Benchmark for Ca7Ni4Sn13 (P4/m)

### Volume
| source | value | notes |
|---|---|---|
| expt. | 24.01 Å³/atom | diffraction |
| PBE | 24.5 Å³/atom | calculated |
| r2SCAN | 24.01 Å³/atom | calculated |

### Lattice constant a
| source | value | notes |
|---|---|---|
| expt. | 11.2 Å | diffraction |
| PBE | 11.28 Å | calculated |

### Lattice constant c
| source | value | notes |
|---|---|---|
| expt. | 4.594 Å | diffraction |
| PBE | 4.622 Å | calculated |